compound, space group, case, method, result, experimental value
rhombohedral BiI3, R-3, -, r²SCAN+D4, formation energy -0.53 eV/atom, "formation enthalpy = -36 kcal/mol (AsI3 type, 298 K)"
TiP2O6, "P2_1/c, No. 14", -, r²SCAN+rVV10, formation energy -2.61 eV/atom, -
CoNiGa2, P4/mmm, -, r2SCAN, density 9.02 g/cm³; energy above competing phases 35 meV/atom; cohesive energy 4.04 eV/atom; states at Fermi level 0.35 per eV per atom, -
CuNiTe2O6, "P2_1/m, No. 11", -, HSE06, magnetic moment 0.00 μB/atom, -
AsSeS, P21/c, -, r²SCAN+D4, volume 25.1 Å³/atom, -
KAs4O6Br, "P6/mmm, No. 191", -, HSE06, calculated least direct gap 4.59 eV, -
TcK3O2F3, "P4/mmm, No. 123", -, r2SCAN, largest atomic moment 1.35 μB; magnetisation 0.00 T; lead of parallel spins over the best other order -277 meV per magnetic atom, -
Mn2NaBr6, "C2/m, No. 12", -, PBE, formation energy -0.90 eV/atom, -
Zn6K2O7, "P4_2/mnm, No. 136", -, r2SCAN, magnetic moment 0.00 μB/atom, -
CoPuH8, "Fm-3m, No. 225", -, r2SCAN, formation energy -0.06 eV/atom, -
CuFe2Ge2N5, C2, transition: Néel, r²SCAN linear response, mean-field Néel temperature by linear response 1252 K; Curie-Weiss temperature by linear response -1147 K; magnon bandwidth by linear response 152 meV; magnon speed by linear response 49.7 km/s, -
Tl3SbS3, R3m, -, r²SCAN+rVV10, volume 27.9 Å³/atom, -
strontium metasilicate, "P2_12_12_1, No. 19", -, DD-r²SCANH with spin-orbit coupling, calculated band gap 8.59 eV, -
Ta3Y2Rb3O12, "Cm, No. 8", -, HSE06, calculated band gap 4.71 eV, -
SrKSb, "Pnma, No. 62", -, r²SCANh, magnetic moment 0.00 μB/atom, -
beta-zirconium nitride iodide, -, -, rev-vdW-DF2, volume 21.0 Å³/atom, -
Tl2AuGaSe4, I4/mcm, -, r²SCAN+rVV10, density 7.82 g/cm³; energy above competing phases 0 meV/atom; cohesive energy 3.26 eV/atom, -
MnNiBr4, "P2_12_12, No. 18", -, r²SCAN+U+rVV10, largest atomic moment 4.51 μB; magnetisation 0.00 T; lead of parallel spins over the best other order -47.4 meV per magnetic atom, -
Ir2Os2Ba2B, "Imm2, No. 44", -, r2SCAN, density 12.08 g/cm³; cohesive energy 5.71 eV/atom; states at Fermi level 0.51 per eV per atom, -
Rh5FeSc2B2, "P4/mbm, No. 127", -, r2SCAN, volume 13.1 Å³/atom, volume = 13.13 Å³/atom (diffraction)
CuKF4, "C2/m, No. 12", -, r2SCAN, density 3.46 g/cm³; cohesive energy 3.54 eV/atom, -
CuMgAs, "Cmcm, No. 63", -, r2SCAN, magnetic moment 0.00 μB/atom, -
HeCoF3, "I4/mcm, No. 140", "double counting: following, kelvin: 600", PBEsol+DMFT at 600 K, "magnetic ions' share of the states at the poorer edge of the gap by DMFT, taken as 0 if there is no gap or a wide band sets it 67 %", -
BiMnO3, C2/c, -, r²SCAN+U, energy above competing phases 22 meV/atom, -
CaBa2TeO6, "Fm-3m, No. 225", -, DD-r²SCANH with spin-orbit coupling, calculated band gap 7.09 eV, -
VTl2CsO4, "Imm2, No. 44", -, r²SCAN+rVV10, calculated band gap 3.19 eV, -
TlBiS2, C2/c, -, r²SCAN+rVV10, formation energy -0.43 eV/atom, -
PdRb2Se3S3, "Pm, No. 6", -, r²SCAN+rVV10, magnetic moment 0.00 μB/atom, -
SnTiF8, "P4/mmm, No. 123", start: r²SCAN, G0W0 from r²SCAN, least direct gap by G0W0 from r2SCAN 6.90 eV; excess of the least direct gap over the band gap by G0W0 from r2SCAN 0.12 eV, -
Au3Pt5Ca4, "P2/m, No. 10", -, r2SCAN, density 12.26 g/cm³; energy above competing phases 39 meV/atom; cohesive energy 4.80 eV/atom; states at Fermi level 0.40 per eV per atom, -
SrAs2O6, "P-31m, No. 162", -, r2SCAN, calculated least direct gap 4.68 eV, -
BiNaO2, "C2/c, No. 15", -, r2SCAN, electronic permittivity by r2SCAN 4.66, -